At the LDA level, InGa2P3 [Cmc2_1] (uniaxially strained by -1% along [100]) shows a calculated smallest direct gap of 0.836 eV.
At the PBE+U level, CdZnS2 [P3m1] (-3% biaxial strain in the (11-20) plane) shows a calculated smallest direct gap of 1.527 eV.
At the GW (G0W0@PBE) level, ordered Hg0.5Mg0.5S [P3m1] (uniaxial strain ∥ [0001]: +2%, transverse dimensions constant) shows a calculated smallest direct gap of 1.338 eV.
According to GGA-PBE, Al5BN6 [P3m1] has a calculated smallest direct gap of 4.010 eV.
In experiments on In0.25Ga0.75N (alloy, wurtzite, P63mc), the band gap is 2.71 eV (film, spectroscopic ellipsometry). At the GLLB-SC level, ordered In0.25Ga0.75N [P6_3mc] (applied [1-100]–[0001] shear of +2.25%) shows a calculated smallest direct gap of 2.172 eV.
According to HSE, carbon dioxide [P6_3/mmc] has a calculated smallest direct gap of 5.879 eV.
According to HSE06@PBE, rhombohedral silver bismuth diselenide [R-3m] (uniaxial strain ∥ [0001]: +3%, transverse dimensions constant) has a calculated smallest direct gap of 1.389 eV.
Measurements on La2O3 (C-form, Ia-3) find an optical gap of 5.6 eV (film, onset of strong absorption, UV absorption edge). According to r²SCAN, lanthanum(III) oxide [P6/mmm] has a calculated smallest direct gap of 2.426 eV.